First-principles data

formula & symmetry & case & theory & remark & result & measured \\
\hline
cubic ordered Cs$_{0.25}$K$_{0.75}$H & Pm$\bar{3}$m, no. 221 & - & PBEsol & - & atomic volume 24.9 Å^3/atom & - \\
wurtzite gallium mononitride & P6$_3$mc, no. 186 & under biaxial strain of -2.25% in the (0001) plane & PBEsol & - & unit-cell edge length a 3.110 Å; c 5.240 Å; density 6.336 g/cm^3; average distance from each atom to its closest neighbor 1.919 Å; distance from gallium to the closest atom in its first coordination shell 1.919 Å; d$_{max}$ from Ga to its first coordination shell 1.942 Å & unstrained GaN (hexagonal, P63mc): a = 3.18, c = 5.17 Å (300 K); unstrained GaN (wurtzite, P63mc): density = 6.1 g/cm³ (300 K) \\
rhombohedral boron subphosphide (B$_6$P) & R$\bar{3}$m, no. 166 & under biaxial strain of -1.2% in the (0001) plane & r2SCAN & - & strain energy E$_s$ 5.056 meV atom⁻¹; mean biaxial stress (tension positive) -7.010 GPa & - \\
PbSb2O6-type strontium metaantimonate & P$\bar{3}$1m, no. 162 & - & PBE0@PBE & - & calculated E$_{gap}$ 5.46 eV & band gap = 5.0 eV (powder, optical) \\
tetragonal AlIn$_2$N$_2$As & I$\bar{4}$m2, no. 119 & - & PET-OMAD-S (machine-learned potential) & - & VRH shear modulus G 28.22 GPa; E$_{Hill}$ 78.06 GPa; c$_{11}$ 149.6 GPa; c$_{12}$ 95.39 GPa; c$_{13}$ 97.05 GPa; c$_{33}$ 126.5 GPa & - \\
orthorhombic ordered Si$_{0.5}$Ge$_{0.25}$Sn$_{0.25}$ & Fmm2, no. 42 & -1% strain applied along the [010] axis & r2SCAN & - & unit-cell edge length a 4.056 Å; lattice parameter b 9.610 Å; c 10.37 Å; density 4.067 g/cm^3; average distance from each atom to its closest neighbor 2.445 Å; distance from silicon to the closest atom in its first coordination shell 2.384 Å & - \\
scheelite-type strontium molybdate(VI) & - & - & LDA & - & CBM effective mass 2.25 m₀ & - \\
tetragonal ordered SrMo$_{0.5}$W$_{0.5}$O$_4$ & I$\bar{4}$, no. 82 & - & PET-OMAD-S (machine-learned potential) & - & atomic volume 14.4 Å^3/atom & - \\
tetragonal ordered Mg$_{0.5}$Zn$_{0.5}$O & P$\bar{4}$m2, no. 115 & under biaxial strain of -0.8% in the (100) plane & PBEsol on HSE06 bands + spin-orbit coupling & - & isotropically averaged electron mobility μ$_e$ at 300 K 185.5 cm² V⁻¹ s⁻¹; mean mobility of electrons parallel to the strained plane at T = 300 K 181.5 cm² V⁻¹ s⁻¹; electron mobility μ$_e$ normal to the strain plane at 300 K 193.6 cm² V⁻¹ s⁻¹ & - \\
tetragonal Mo$_2$Ta & I4/mmm, no. 139 & - & PET-MAD-S 1.6 (machine-learned potential) & - & atomic volume 16.4 Å^3/atom & - \\
cubic tripotassium antimonide & Fm$\bar{3}$m, no. 225 & - & PBEsol & doubtful & atomic volume 36.3 Å^3/atom & volume = 38.29 Å³/atom (diffraction) \\
erlichmanite (osmium(IV) sulfide) & - & - & PBEsol & - & incompressibility 221 GPa & - \\